silver copper oxide (Ag₃Cu₅O₄) (space group C2/m) by r2SCAN+U => modulus of rigidity 6 GPa, elastic modulus (E) 19 GPa
Cd₂Zn₃InGa₄As₅S₅ (space group Pm) by DFT (r2SCAN) => theoretical density 4.92 g/cm^3, E_hull (compound itself excluded from the hull) 29 meV/atom, cohesion energy 3.12 eV per atom
intermetallic WMo₂Tc₃Al(107) surface (space group P4/mmm) by DFT (r2SCAN) => work function 4.73 eV
Cs₄Hg₃ZnIn₂Ga₂Te₁₂ (space group C2/c), temperature: 300 by DFT (r2SCAN) => lattice thermal conductivity κ_L in the c direction at room temperature from the phonon BTE with the r2SCAN functional 0.16 W m-1 K-1
fergusonite YNbO4 (space group C2/c) by HSEsol => mean atomic volume 11.9 A^3/atom; vs expt.: volume 12.36 Å³/atom (diffraction)
Sr₂C₁₂HF (space group P3m1) by DFT (r2SCAN) (remark: the magnetic order is undecided) => site magnetic moment (max.) 0.06 Bohr magnetons, μ_0M 0.05 T, unsigned degree of spin polarisation at E_F 14 %
zirconium tantalum carbide (Zr₃TaC₄) (space group Cmmm) by DFT (r2SCAN) => mean atomic volume 12.5 A^3/atom
Ag₂SiS₃(110) surface (space group Imm2) by r2SCAN+rVV10 => surface energy γ 0.43 J m-2
aluminum tantalum oxide (AlTa₂O₆) (space group P4₂/mnm), (100)-oriented surface by DFT (r2SCAN) => surface energy γ 1.23 J m-2
MoAsSe₂ (space group P3) by hybrid DFT (HSE06) => theoretical direct gap E_g^dir 1.17 eV
thallium bismuth telluride (TlBiTe₂) (space group R3m) by HSE06+D3 => net magnetization 0.00 μB/atom
intermetallic FeCo₄Ga (space group C2/m) by r2SCAN, at 300 K with vibrations => phonon-corrected volume V at room temperature from the r2SCAN meta-GGA 11.60 A^3/atom
ilmenite-type ZnGeO₃, temperature: 300, bands: hse06, carriers: electrons, doping: 19 by r2SCAN's bands fitted to HSE06's (with spin-orbit coupling) => HSE06 band gap of the underlying bands, including spin–orbit coupling 4.42 eV
strontium tantalum nitride (SrTaN₂) (space group R3̄m) by DFT (r2SCAN) => mean atomic volume 13.2 A^3/atom
KBiNb₄O₄F₁₆ (space group Pnn2) by r2SCANh => ε_inf 2.46, min. optical phonon freq. (Γ point) 22 cm^-1, highest phonon frequency at Γ with the non-analytical term correction 996 cm^-1
chromium molybdenum nitride (Cr₃Mo₈N₁₂) (space group P3̄1m) by DFT (r2SCAN) => B_0 317 GPa
PtSi3P4 (space group I-42m) by DFT (r2SCAN) => modulus of rigidity 58 GPa, elastic modulus (E) 149 GPa
Si₃As₄O₁₂(203̄) surface (space group C2) by r2SCAN+rVV10 => surface energy γ 1.21 J m-2
YB₂C₂ (space group I4/mcm) by phonons alone in PBEsol, at 300 K => electron mean free path at room temperature 11.1 nm
AgCuHgSiTe4 (space group I-4), temperature: 600, bands: hse06, carriers: holes, doping: 19 by perturbation theory (r2SCAN) => high-frequency dielectric constant used as input to AMSET 12.0
orthorhombic perovskite CaCoO3 (space group Pnma) by DFT (r2SCAN) => enthalpy of formation -1.97 eV per atom
ThMgSbN (space group P4/nmm), temperature: 300 by Boltzmann equation in r2SCAN => r2SCAN BTE lattice thermal conductivity at room temperature, averaged over x, y and z 7.24 W m-1 K-1, lattice thermal conductivity along the least conductive direction at room temperature (r2SCAN) 2.80 W m-1 K-1, ratio of the largest to the smallest principal lattice thermal conductivity at room temperature calculated with r2SCAN 3.4, mean relative phonon linewidth at room temperature (r2SCAN) 1.3 %, fraction of the phonon thermal conductivity carried by interband tunneling at room temperature (r2SCAN BTE) 1.81 %
BN (space group P6₃mc) by GW (G0W0 from r2SCAN) => theoretical bandgap 4.76 eV; vs expt.: BN (phase not stated): band gap 6.4 eV (300 K, indirect)
Sc4Si3 (space group I-43d) by DFT (r2SCAN) => mean atomic volume 19.6 A^3/atom
thallium lanthanum oxide (TlLaO₃) (space group P6₃cm) by DFT (r2SCAN) => enthalpy of formation -2.29 eV per atom
Mn₂BPN₄ (space group I4̄) by DFT (r2SCAN) => net magnetization 0.00 μB/atom
BaAuTiTaO₆(110) surface (space group F4̄3m) by DFT (r2SCAN) => surface energy γ 0.69 J m-2
Ba₂LaAs₂Cl (space group P3̄m1) by hybrid DFT (HSE06) => theoretical bandgap 1.09 eV
yttrium ruthenium germanide (YRu₂Ge₂) (space group I4/mmm) by DFT (r2SCAN) => enthalpy of formation -0.70 eV per atom
Ta3Re2B2 (space group Cmmm), (111) surface by DFT (r2SCAN) => surface energy γ 3.37 J m-2
zirconium tungsten rhenium nitride (ZrWRe₂N₆) (space group Amm2) by DFT (r2SCAN) => net magnetization 0.00 μB/atom
intermetallic VFeRuAl (space group F4̄3m) by DFT (r2SCAN) => modulus of rigidity 144 GPa, elastic modulus (E) 362 GPa